Simulation summary

crystal & space group & system & functional & remark & result & experiment \\
\hline
Ba$_2$YNbO$_6$ & Fm-3m, no. 225 & using the Ba$_2$ScNbO$_6$ cell parameters & DFT-PBE & - & calculated E$_{gap}$ 3.13 eV & unstrained Ba2YNbO6 (Fm-3m): band gap = 3.8 eV (powder, diffuse reflectance) \\
Al$_4$WC$_5$ & R-3m, no. 166 & - & MACE-MPA-0 (machine-learned potential) & - & atomic volume 10.0 A^3/atom & - \\
CoNi2Fe2 & R3m & - & EAM (force field) & - & lowest Γ-point phonon frequency excluding acoustic modes (imaginary reported as negative) 69.76 cm-1 & - \\
Pb4Al2TaNbO12 & I4/mmm & - & DFT-PBE & - & elastic constant C$_{13}$ 111.9 GPa; elastic constant C$_{33}$ 261.8 GPa; elastic constant C$_{44}$ 103.7 GPa & - \\
Mg$_3$Cd$_2$Zn$_3$Se$_8$ & Cmm2, no. 35 & - & DFT-PBEsol & - & hole conductivity effective mass (directional harmonic mean) 0.320 m_e & - \\
CdHgZn$_3$S$_5$ & R3m, no. 160 & biaxially strained by -0.8% in the (0001) plane & DFT (r2SCAN) & - & atomic volume 21.7 A^3/atom & - \\
hessite (Ag$_2$Te) & - & biaxially strained by -3% in the (010) plane & MACE-MPA-0 (machine-learned potential) & - & E$_{strained}$ − E$_{unstrained}$ 11.52 meV per atom; average in-plane normal stress (+ tensile, − compressive) -2.698 GPa & - \\
NaPb$_5$ & P-42$_1$m, no. 113 & - & LDA (VWN) & - & N(E) within ~0.4 eV of E$_F$ 0.422 states/eV per atom & - \\
ilmenite-type LiNbO3 & R-3 & - & HSE06@PBE & - & calculated E$_{gap}$ 5.87 eV & LiNbO3 (R3c): optical gap = 3.78 eV \\
MoTl6 & Fm-3m & - & DFT-PBEsol & - & crystallographic density D$_x$ 12.09 g/cc; avg. NN distance r$_{NN}$ 3.178 Å; lattice parameter along the a axis 8.989 Å; ⟨d$_{NN}$⟩ (Tl site, 10-fold coordination) 3.178 Å & - \\
SnNb$_2$Se$_6$ & - & 2D form & DFT-PBE & doubtful: it includes the strain energy of another functional's geometry & ΔH$_f$ -0.60 eV atom⁻¹ & - \\
Ca$_4$BiAs & I4mm, no. 107 & at a pressure of 1 GPa & DFT-PBEsol & - & atomic volume 28.6 A^3/atom & - \\